Computed values

LaPt4Al3 (R-3m), +1.5% biaxial strain in the (11-20) plane by HSE06 (remark: without LO-TO splitting) -> maximum zone-center phonon frequency (no LO-TO splitting) 347 cm⁻¹
HfTaPd10 (#12) by HSE06 -> density of states within about 0.4 eV of the Fermi energy 0.293 states/eV per atom
Pd8Zn (#139) by PET-MAD-S 1.6 (machine-learned potential) -> min. optical phonon freq. at Γ (imag. as negative) 107.8 cm⁻¹
TiNb3 (#123) by PBEsol -> B0 165 GPa
beta-carborundum, +2.25% shear strain between [110] and [001] by LDA -> strain energy Es 4.068 meV per atom, shear stress σs 5.724 GPa
HfSi (F-43m) by r2SCAN+SOC -> energy relative to the Cmcm phase 1321 meV per atom
WAg2Ni (#47) by r2SCAN -> density of states within about 0.2 eV of the Fermi energy 0.777 states/eV per atom, average Fermi velocity 3.310 10⁵ m/s, intraband plasma frequency ωp (isotropic average) 4.681 eV, orientation-averaged ρλ product 9.826 10⁻¹⁶ Ω m²
LaTi2Zn (#99) by AM05 -> density of states within about 0.2 eV of the Fermi energy 1.153 states/eV per atom, average Fermi velocity 2.880 10⁵ m/s
Sb2GeO5 (Cmc21) by HSE06 -> calculated electronic band gap 3.61 eV
delafossite CuAlO2 (R-3m), -2% biaxial strain in the (11-20) plane by rigid-ion Morse (force field) -> cell volume per atom 9.6 Å³ per atom; vs experiment: unstrained CuAlO2 (R-3m): volume 10.04 Å³/atom (diffraction)
rock-salt hafnium(IV) carbide by r2SCAN -> density of states within about 0.4 eV of the Fermi energy 0.123 states/eV per atom
FeCo2InGa3 (#12) by r2SCAN (remark: doubtful) -> total magnetic moment per atom 0.03 Bohr magnetons per atom
RbTcF6 (#225), +1% biaxial strain in the (110) plane by HSE06 (remark: doubtful) -> calculated direct gap Eg,dir 2.138 eV
Ti3Pd5 (P4/mmm), +0.8% biaxial strain in the (110) plane by r2SCAN -> cell volume per atom 15.5 Å³ per atom
W2S5O (#12) by r2SCAN -> cell volume per atom 27.0 Å³ per atom
Mg2AsI (R3m) by r2SCAN -> me* 0.45 m₀
BaGaAl (P4/nmm) by r2SCAN+D3(BJ) -> calculated electronic band gap 0.00 eV
Sc3NiAl5 (#189) by PBEsol -> elastic constant C33 151.8 GPa, elastic constant C44 95.34 GPa, isotropic Poisson ratio (VRH) 0.211, polycrystalline longitudinal elastic wave velocity vl 7.353 km s⁻¹, transverse elastic wave velocity in the polycrystal 4.449 km s⁻¹, θD^el 566.1 K
ordered Al0.6Ga0.4Sb0.4As0.6 (#8), -1% biaxial strain in the (001) plane by HSE06 -> cell volume per atom 24.9 Å³ per atom
Hf2PtH2 (#139) by PBEsol -> basal-plane ρλ 7.706 10⁻¹⁶ Ω m², ρλ figure of merit for c-axis transport 9.098 10⁻¹⁶ Ω m², isotropic Poisson ratio (VRH) 0.387, polycrystalline longitudinal elastic wave velocity vl 3.881 km s⁻¹, transverse elastic wave velocity in the polycrystal 1.669 km s⁻¹, θD^el 243.1 K
ordered Zn0.5Cd0.5SnO3 (#146) by PBEsol -> B0 174 GPa
Mn4Zn3GaPb4 (#38) by AM05 (remark: not the ground state; doubtful: it includes the strain energy of another functional's geometry) -> E_form 0.25 eV atom⁻¹
TaNb2Mo5 (#139), -1% biaxial strain in the (001) plane by r2SCAN+SOC -> density of states within about 0.2 eV of the Fermi energy 0.511 states/eV per atom, strain energy Es 4.714 meV per atom, average in-plane stress (tensile positive) -4.712 GPa
NaLi2LaBi2 (P-3m1), on the lattice of NaLi2LaSb2 by r2SCAN -> average nearest-neighbor distance 2.935 Å, average of the 10 shortest interatomic distances from the Bi site 3.152 Å
Na2CdSnSe3S (#1) by PBEsol -> mean clamped-ion dielectric constant 5.320, static refractive index n(0) averaged over directions 2.307
Ca2MgBiAs (#36) by r2SCAN+D3(BJ) (remark: doubtful: it includes the strain energy of another functional's geometry) -> E_form -1.06 eV atom⁻¹
NaPbTlBr6 (#149) by HSE06 -> me* 0.69 m₀
Sr2Ca4Te3Se3 (#12) by PBEsol -> E_form -1.84 eV atom⁻¹
PtNiCuAl3 (P3m1), -1.2% uniaxial strain along [1-100] by r2SCAN -> electron-phonon coupling constant λ 0.330, electron mean free path λ (300 K) 16.23 nm
In3PAs2 (#44) by GFN1-xTB (tight binding) -> B0 58 GPa
LaAg2Pt3 (#65) by BEEF-vdW -> cell volume per atom 20.5 Å³ per atom
ordered In0.5Al0.5P0.25As0.75 (#156) by HSE06 -> calculated direct gap Eg,dir 1.266 eV